First-principles data

| formula | space group | system | functional | remark | ω_max(Γ) [cm⁻¹] | experiment |
|---|---|---|---|---|---|---|
| BaSrGe | F-43m | - | DFT (PBEsol) | without LO-TO splitting | 109 | - |
| CuGeF6 | P-1 | biaxially strained by -1.5% in the (001) plane | DFT (PBEsol) | without LO-TO splitting | 639 | - |
| CsRb3K2As2 | P3m1 | +2% uniaxial strain along [0001], other dimensions held | SevenNet-0 (machine-learned potential) | without LO-TO splitting | 93 | - |
| Cd2ZnSeTe2 | I-4m2 | - | Stillinger-Weber (force field) | without LO-TO splitting | 266 | - |
| Ga2AlBN4 | P3m1 | - | DFT (PBEsol) | without LO-TO splitting | 1098 | - |
| NaGaSe2 | I-42d | - | DFT (PBEsol) | without LO-TO splitting | 254 | - |
| YbRu2P2 | I4/mmm | - | PET-OMat-S (machine-learned potential) | without LO-TO splitting | 449 | - |
| Au2Cu2SnSb | I4mm | - | r2SCAN meta-GGA | without LO-TO splitting | 173 | - |
| Ti2Cu2C | R-3m | - | DFT (PBEsol) | without LO-TO splitting | 689 | - |
| Ir2Rh | Immm | - | r2SCAN meta-GGA | without LO-TO splitting | 189 | - |
| KHI2 | C2/c | - | r2SCAN meta-GGA | without LO-TO splitting | 878 | - |
| YInF4 | C2/c | in the unit cell of ScInF4 | r2SCAN meta-GGA | without LO-TO splitting | 535 | - |
| LuScSe2BrCl | Pmm2 | in the unit cell of LuScS2BrCl | SevenNet-l3i5+D3(BJ) (machine-learned potential) | without LO-TO splitting | 284 | - |
| aluminum tetraoxycarbide | Cmc2_1 | +1% axial strain in the [010] direction | r²SCAN+D3(BJ)-ATM | without LO-TO splitting | 921 | - |
| SiGe9 | I-4m2 | +1.6% uniaxial strain along [110] | GFN1-xTB (tight binding) | without LO-TO splitting | 307 | - |
| Nb4Pt | C2/m | - | r2SCAN meta-GGA | without LO-TO splitting | 232 | - |
| Li2TlAsBr6 | R-3 | - | DFT (PBEsol) | without LO-TO splitting | 283 | - |
| MnAl3 | Pm-3m | under 12 GPa pressure | HSE06 hybrid DFT | doubtful; without LO-TO splitting | 387 | - |
| LiSc2TaO6 | R3 | - | HSE06 hybrid DFT | without LO-TO splitting | 762 | - |
| Rb2SnTeO6 | R3 | in the unit cell of K2SnTeO6 | DFT (PBEsol) | without LO-TO splitting | 672 | - |
| SrGaTaS5 | C2/c | - | DFT (PBEsol) | without LO-TO splitting | 466 | - |
| KAl2NbO6 | R3 | - | r2SCAN meta-GGA | without LO-TO splitting | 784 | - |
| SrSnSeO6 | P312 | - | DFT (PBEsol) | without LO-TO splitting | 659 | - |
| BaSrLu2Se6 | Cm | - | DFT (PBEsol) | without LO-TO splitting | 216 | - |
| Hf3Te5Se | R3 | - | r²SCAN+rVV10 | without LO-TO splitting | 193 | - |
| CdSiF6 | R-3 | biaxially strained by -2% in the (10-10) plane | DFT (PBEsol) | without LO-TO splitting | 693 | - |
| 2H-SnS2 | P-3m1 | -1.5% biaxial strain in the (0001) plane | rev-vdW-DF2 | without LO-TO splitting | 339 | unstrained SnS2 (P-3m1): highest zone-centre phonon 339 cm⁻¹ (single crystal, room-temperature far-infrared reflectivity) |
| AuO | P4_2/mmc | - | r2SCAN meta-GGA | without LO-TO splitting | 422 | - |
| Sc3GaN | Pm-3m | - | PET-OMAD-S (machine-learned potential) | without LO-TO splitting | 537 | - |
| YGaO3 | R32 | - | r2SCAN meta-GGA | without LO-TO splitting | 650 | - |
| ScPdAg | Cmcm | - | HSE06 hybrid DFT | without LO-TO splitting | 240 | - |
| Sr3CaSe8 | P2 | +2.4% uniaxial strain along [001] | HSE06 hybrid DFT | without LO-TO splitting | 263 | - |